First-principles data

At the PBEsol level, trigonal CoAg2CuSn4 (P3m1, #156) shows a formation energy of 0.0 eV atom⁻¹.

According to PBEsol, rhombohedral Ga4Al3N7 (R3m, #160) has a formation energy of -0.7 eV atom⁻¹.

According to r2SCAN, tetragonal NiAgIr6 (P4/mmm, #123) has a formation energy of 0.3 eV atom⁻¹.

At the LDA level, trigonal Hf2SnS2Se4 (P3m1, #156) (remark: doubtful: it includes the strain energy of another functional's geometry) shows a formation energy of -1.1 eV atom⁻¹.

At the PET-MAD-S 1.6+D3(BJ) (machine-learned potential) level, MgBe3SeTe3 (R3m) shows a formation energy of -0.7 eV atom⁻¹.

At the LDA level, hexagonal TiZnSn (P63/mmc, #194) (remark: doubtful) shows a formation energy of -0.2 eV atom⁻¹.

At the LDA level, Y2Pd3ZnSi4 (P-4m2) shows a formation energy of -0.9 eV atom⁻¹.

In experiments on Pb2MoO5 (C2/m), the formation enthalpy is -1274 kJ/mol (298.15 K, solution calorimetry). At the AM05 level, tetragonal Pb2MoO5 (I4mm, #107) shows a formation energy of -1.6 eV atom⁻¹.

According to LDA, cubic VCoGe (F-43m, #216) has a formation energy of -0.5 eV atom⁻¹.

At the r2SCAN level, tetragonal YNbSe4 (I41/a, #88) shows a formation energy of -1.2 eV atom⁻¹.

According to PBEsol, rhombohedral MnTiBr6 (R-3, #148) has a formation energy of -1.1 eV atom⁻¹.

At the SOGGA level, orthorhombic ordered Ta1.5Nb1.5W2Mo2 (Amm2, #38) (Amm2-ordered, unlike-pair fraction 33%) (remark: doubtful: it includes the strain energy of another functional's geometry) shows a formation energy of -0.1 eV atom⁻¹.

According to PBEsol, orthorhombic VGa2 (Fddd, #70) has a formation energy of -0.1 eV atom⁻¹.

At the PBEsol level, TiPtPb (F-43m) shows a formation energy of -0.5 eV atom⁻¹.

According to r2SCAN, trigonal Ag2Cu4Pt3Sn3 (P3m1, #156) (remark: doubtful: it includes the strain energy of another functional's geometry) has a formation energy of -0.1 eV atom⁻¹.

According to SevenNet-0 (machine-learned potential), In2Ge2Te7 (Fd-3m) has a formation energy of 0.0 eV atom⁻¹.

According to rSCAN, SrAgBi (P-6m2) (remark: doubtful: it includes the strain energy of another functional's geometry) has a formation energy of -0.6 eV atom⁻¹.

At the r2SCAN level, Cu2CdSnSTe3 (Cm) shows a formation energy of -0.3 eV atom⁻¹.

At the BEEF-vdW level, SnAs4Se7 (P-3m1) shows a formation energy of -0.1 eV atom⁻¹.

According to PBEsol, tetragonal MgAg2HfSe4 (I-4, #82) has a formation energy of -0.7 eV atom⁻¹.

At the PBEsol level, trigonal Hf4Si2CN (P-3m1, #164) shows a formation energy of -1.0 eV atom⁻¹.

At the LDA level, tetragonal Zn4NiCuGa2 (P4/mmm, #123) (remark: doubtful: it includes the strain energy of another functional's geometry) shows a formation energy of 0.0 eV atom⁻¹.

At the r2SCAN level, KPtF3 (Pm-3m) shows a formation energy of -1.8 eV atom⁻¹.

According to vdW-DF2, tetragonal YCu2AlGa (I4mm, #107) has a formation energy of -0.4 eV atom⁻¹.